Calculated properties

crystal & symmetry & system & observed & functional & remark & result \\
\hline
Co$_2$PBi & P$\bar{6}$m2 & - & - & PET-OMat-S (machine-learned potential) & - & bulk modulus 106 GPa \\
wurtzite gallium arsenide & P6$_3$mc & +0.75% axial strain in the [0001] direction & unstrained GaAs (F-43m): volume = 22.59 Å³/atom (diffraction) & GFN1-xTB (tight binding) & - & volume 24.2 Å³ per atom \\
ZrSi5N8 & Pm & - & - & GFN1-xTB (tight binding) & - & bulk modulus 153 GPa \\
Ba$_2$ZrHfO$_6$ & Fm$\bar{3}$m & - & - & LAK & doubtful: it includes the strain energy of another functional's geometry & formation energy -3.71 eV per atom \\